First-principles data

Ga4AlSb5 (R3m) by r²SCAN => mean electron effective mass 0.04 m_e
Ni2P (P-62m) by DFT-LDA => density of states within about 0.2 eV of the Fermi level 0.579 states/eV per atom
KRhSe2 (R3m), +1.5% biaxial strain in the (0001) plane by r²SCAN => volume 23 Å³/atom
monoclinic K₂Ni₂S₄Sr (C2/m) by GGA-PBEsol => density 3.201 g/cm³, mean distance to the nearest neighbour 2.498 Å, lattice constant a 15.47 Å, lattice constant b 3.860 Å, lattice constant c 8.011 Å, β of the conventional cell 116.8 °
tetragonal Li₂NaRbSe₂ (P4mm) by optB88-vdW => mean electron effective mass 0.27 m_e
orthorhombic scandium vanadate (ScVO₄) (Cmcm) by PET-OMAD-S (machine-learned potential) (remark: without LO-TO splitting) => highest zone-center phonon frequency 921 cm-1; vs experiment: ScVO4 (I41/a): highest zone-centre phonon = 826.1 cm⁻¹ (powder, Raman)
Mg4ZnS5 (R3m) by GGA-PBEsol => mean electron effective mass 0.23 m_e
cubic BiHfRh (F4̄3m) by GGA-PBEsol => hole mass (harmonic mean over directions) 0.211 m_e, shear modulus (Hill average) 55.96 GPa, Young's modulus (Hill average) 148.2 GPa, elastic constant C11 216.1 GPa, elastic constant C12 101.9 GPa
cubic HK₃O₄Se (P4̄3m) by MACE-MPA-0 (machine-learned potential) => bulk modulus 18 GPa
HfNb (Fd-3m) by GGA-PBEsol => volume 19 Å³/atom
orthorhombic CGe₃Si₂ (Imm2), +0.5% biaxial strain in the (001) plane by GGA-PBEsol => lowest optical phonon at the zone centre (negative if imaginary) 90.04 cm⁻¹
Ta2Zr2GeSi (P4mm) by r²SCAN (remark: without LO-TO splitting) => highest zone-center phonon frequency 383 cm-1
tetragonal Al₂Pd₂TaV (P4̄m2) by vdW-DF-C09 => formation energy -0.1 eV/atom
trigonal C₆Si₅Sn (P31m) by r²SCAN => lattice constant a 5.463 Å, lattice constant c 5.172 Å, density 4.114 g/cm³, mean distance to the nearest neighbour 1.905 Å
orthorhombic CuMoRhW (Pmmm), on the lattice of WMoRhPt by GGA-PBEsol (remark: without LO-TO splitting) => highest zone-center phonon frequency 206 cm-1
monoclinic In₄La₄SSe (C2/m) by GGA-PBEsol => lowest optical phonon at the zone centre (negative if imaginary) 54.61 cm⁻¹